DFT results

Experiment gives unstrained TaCo2Al (Fm-3m) an ordered moment of 0.75 μB (for Co). We ran BLYP on TaCo2Al (Fm-3m) (-0.5% biaxial strain in the (001) plane) and found that its density of states within about 0.2 eV of the Fermi level is 0.394 states/eV per atom, its mean Fermi velocity is 3.008 10⁵ m/s, its spin polarisation near the Fermi level is 23.63 % and its largest spin moment on one atom is 0.988 μB. We ran DFT-LDA on titanium carbide (No. 194) (at p = 2 GPa) and found that its density of states within about 0.2 eV of the Fermi level is 0.262 states/eV per atom and its mean Fermi velocity is 4.237 10⁵ m/s.